DFT results

Compound	Symmetry	System	Method	Remark	Result	experiment
orthorhombic ordered W0.75Mo0.25SeTe	Pmm2	+1% uniaxial strain along [001]	PBE+D3(BJ)	-	a 3.389 Å; lattice parameter b 13.37 Å; unit-cell parameter c 5.923 Å; mass per unit volume 9.123 g/cm^3; ⟨dNN⟩ 2.599 Å; shortest Mo–neighbor distance in the first coordination shell 2.547 Å	-
wurtzite cadmium sulfide	P63mc	+1% uniaxial strain along [11-20]	PBEsol	-	a 4.125 Å; unit-cell parameter c 6.704 Å; mass per unit volume 4.821 g/cm^3; ⟨dNN⟩ 2.526 Å; shortest S–neighbor distance in the first coordination shell 2.526 Å; longest S bond length in the first coordination shell 2.532 Å	unstrained CdS (P63mc): density 4.87 g/cm³; unstrained CdS (hP4, P63mc): a = 4.15 Å
LiAuF6	R-3	-	r²SCAN	-	lowest Γ-point phonon frequency excluding acoustic modes (imaginary reported as negative) 125.7 cm-1	-
Ir4Ni4Ge3Si5	Pm	-	r²SCAN	-	density of states N(E) averaged over approximately EF ± 0.4 eV 0.307 states/eV per atom	-
rhombohedral Ge2SbTa	R3m	-	PBE	-	density of states N(E) averaged over approximately EF ± 0.2 eV 0.575 states/eV per atom; ⟨vF⟩ 3.601 10⁵ m/s	-
monoclinic SSeSn	P2/m	-	PBE+D3(BJ)	-	E_f -0.44 eV/atom	-
orthorhombic HfSi8Ti3W3Zr	Pmm2	+2.4% biaxial strain in the (001) plane	PET-OMAD-S (machine-learned potential)	-	V/N 15.6 Å³ per atom	-
monoclinic ReS4W	Pm	+3% uniaxial strain along [100]	PBE	-	density of states N(E) averaged over approximately EF ± 0.2 eV 0.443 states/eV per atom	-
orthorhombic ordered Zn0.5Mg0.5BrI	Pmm2	-	MACE-MPA-0+D3(BJ) (machine-learned potential)	-	compression modulus 15 GPa	-
rock-salt sodium bromide	Fm-3m	at 3 GPa	r²SCAN	-	directionally averaged hole effective mass (harmonic mean) 0.928 m0; melting point 1447 K	NaBr (Fm-3m) at ambient pressure: melting point 1020 K (CRC Handbook value)
tetragonal manganese(II) oxide (MnO)	P42/mmc	-	RPBE+U	not the ground state	density of states N(E) averaged over approximately EF ± 0.2 eV 0.160 states/eV per atom; ⟨vF⟩ 3.007 10⁵ m/s; spin polarization P close to the Fermi level 52.56 %; largest atomic spin magnetic moment 4.586 μB	MnO (Fm-3m): ordered moment 4.58 μB (for Mn)
hexagonal ordered Ta0.5Nb0.5N	P-6m2	+1.5% biaxial strain in the (0001) plane	PBEsol	-	strain along the (0001) plane normal -0.810 %	-